DFT results

formula; symmetry; case; functional; remark; result; expt.
Sn2Cu3Fe3; P-6m2; -; r2SCAN; doubtful: it includes the strain energy of another functional's geometry; formation energy per atom 0.11 eV atom⁻¹; -
CuAgCl2; R-3m; -; r2SCAN; -; computed min. direct gap 0.654 eV; -
NiCO3; R-3c; -; r2SCAN; doubtful; harmonic mean of the directional hole effective masses 3.405 mₑ; -
ordered Hf0.5Zr0.25Ti0.25N; Cmmm; -; PET-OMat-S (machine-learned potential); -; formation energy per atom -1.79 eV atom⁻¹; -
SnC8Si; P1; P1 order with 60% unlike pairs; r2SCAN; doubtful: it includes the strain energy of another functional's geometry; total energy with respect to the Cm-ordered phase 26.89 meV per atom; -
rock-salt MgS; -; biaxial ε∥ = -1%, (001) plane; PET-OMAD-S (machine-learned potential); -; mean atomic volume 17.1 A^3/atom; unstrained MgS (Fm-3m): volume = 17.61 Å³/atom (diffraction)
Co11Ta5; P4mm; -; MACE-MPA-0 (machine-learned potential); -; formation energy per atom -0.12 eV atom⁻¹; -
Li2WO4; Fd-3m; +1.2% biaxial strain in the (001) plane; optB88-vdW; -; "E(ε) − E(0) 0.929 meV per atom; mean in-plane normal stress in the tension-positive convention 1.191 GPa"; -
ordered Ge0.5Si0.5O2; Cmmm; +2.4% axial strain in the [001] direction; PBEsol; -; minimum optical phonon frequency ω_min at the Γ point (imaginary modes negative) 188.1 cm⁻¹; -
ordered AlAs0.5P0.5; P3m1; -; HSE06@PBE; -; computed min. direct gap 2.858 eV; -
TiScLa2O6; P4/mmm; -; MACE-MPA-0 (machine-learned potential); -; formation energy per atom -3.43 eV atom⁻¹; -
Ca2Mg4PBi3; P3m1; -; HSE06; -; computed min. direct gap 1.051 eV; -
MnSc2S4Cl2; I4/mmm; strained +0.75% in shear between [110] and [001]; LDA; -; "D(E) averaged from about 0.2 eV below to about 0.2 eV above EF 0.513 states/eV per atom; largest single-site spin moment (m_max) 3.641 Bohr magnetons; E(ε) − E(0) -6.193 meV per atom; τ_shear -0.221 GPa"; -
Sc2InBN4; Cm; -; PBEsol; -; average nearest-neighbor distance at the 4-coordinate Sc site 2.083 Å; -
YScN2; C2/m; -; PET-OMAD-S (machine-learned potential); -; bulk modulus B0 170 GPa; -
Sn2Ge5C; P3m1; -; PBEsol; -; mean atomic volume 22.3 A^3/atom; -